Task: estimate the SevenNet-0 (machine-learned potential) result for trigonal Pb6Se5Te (P3m1).
Answer: volume 38.6 A^3/atom

Q: What does MACE-MPA-0 (machine-learned potential) give for rhombohedral ordered PbS0.5Se0.5 (R-3m) (+3% uniaxial strain along [0001])?
A: The volume is 29.0 A^3/atom.

Task: estimate the PBEsol result for orthorhombic Na2VO3 (Cmc2_1).
Answer: volume 13.9 A^3/atom

Q: What does LDA give for InTe-II (at 2 GPa)?
A: The volume is 27.5 A^3/atom.
Measurements on InTe (Fm-3m) at ambient pressure find a volume of 29.22 Å³/atom (diffraction).

Task: estimate the CHGNet 0.3.0 (machine-learned potential) result for PtIrGeSi (Pmn21) (-2% uniaxial strain along [010]).
Answer: volume 15.7 A^3/atom

Task: estimate the PBEsol result for rhombohedral Ag3Cu3Sn2 (R3m).
Answer: volume 16.3 A^3/atom

Task: estimate the PBE result for monoclinic Si2CO6 (C2) (-2% uniaxial strain along [010]).
Answer: volume 10.6 A^3/atom

Task: estimate the r2SCAN result for monoclinic ScCu3Al2O6 (C2/m).
Answer: volume 10.8 A^3/atom

Task: estimate the LDA result for tetragonal RbCdSb (P4/nmm) (+2.4% biaxial strain in the (001) plane).
Answer: volume 32.5 A^3/atom

Q: What does Stillinger-Weber (force field) give for orthorhombic Cd2HgSTe2 (Imm2) (+0.8% uniaxial strain along [001])?
A: The volume is 30.8 A^3/atom.

Q: What does PBE give for monoclinic Bi4Ti3O12 (C2/m)?
A: The volume is 13.4 A^3/atom.
In the lab, Bi4Ti3O12 (Fmmm) shows a volume of 12.97 Å³/atom (diffraction).

Q: What does PBE give for SrNi2GaSi (I4mm)?
A: The volume is 17.9 A^3/atom.

Task: estimate the PET-MAD-S 1.6 (machine-learned potential) result for tetragonal ordered PbS0.25Se0.75 (P4/mmm).
Answer: volume 28.9 A^3/atom

Task: estimate the MACE-MPA-0 (machine-learned potential) result for rhombohedral Ru4PbSi3 (R3).
Answer: volume 15.0 A^3/atom

Q: What does GFN1-xTB (tight binding) give for rhombohedral AlB5N6 (R32) (-2% biaxial strain in the (0001) plane)?
A: The volume is 10.0 A^3/atom.

Q: What does r2SCAN give for cubic Y3TlZnP4 (P-43m) (at 1 GPa)?
A: The volume is 29.5 A^3/atom.